Computed values

[vdW-DF2] stibnite (Sb2S3): ΔHf = -0.32 eV atom⁻¹; vs observed: formation enthalpy = -0.312 eV/atom (298 K)
[r2SCAN0] NaBrO3 (space group P213): Debye temperature (ΘD) = 325 K; vs observed: Debye temperature = 247 K
[r2SCANh] eta-TiNi3 (space group P63/mmc): cell parameter a = 5.030 Å, c lattice constant = 8.219 Å; vs observed: a = 5.1, c = 8.3 Å (D0_24)
[BEEF-vdW] H4B2O4 (space group P21/c): cell parameter a = 8.160 Å, b lattice parameter = 7.837 Å, c lattice constant = 7.394 Å, β angle = 119.59 degrees
[revPBE+D3] alpha-CaSiN2: ΔHf = -1.36 eV atom⁻¹
[revPBE] rock-salt NbC (remark: without LO-TO splitting): top zone-centre optical mode = 508 cm⁻¹; vs observed: zone-centre TO phonon = 17 THz (zone-centre optical mode, TO and LO not distinguished)
[r2SCAN+rVV10 with independent particles and HSE06's gap] orthorhombic I (space group Cmce), using the r2SCAN-rVV10 relaxed structure: high-frequency dielectric constant ε∞ = 9.85
[optB88-vdW] cubic FeGe: spin magnetic moment of Fe = 1.14 μ_B; vs observed: ordered moment = 1 μB (for Fe)
[HSE06 with spin-orbit coupling] BiVO2(SeO3)2 (space group P21/c), geometry: r2SCAN: calculated minimum direct band gap = 3.67 eV
[rVV10] AsSeI (space group P21/c): atomic volume = 31.3 A^3/atom; vs observed: volume = 30.09 Å³/atom (diffraction)
[DFT (PBE)] chalcopyrite CdSnAs2: K0 = 47 GPa
[rVV10] witherite (BaCO3) (space group Pnma): cell parameter a = 6.377 Å, b lattice parameter = 5.361 Å, c lattice constant = 8.970 Å; vs observed: a = 6.436, b = 5.31, c = 8.912 Å (298 K, diffraction, on the paper's own axes)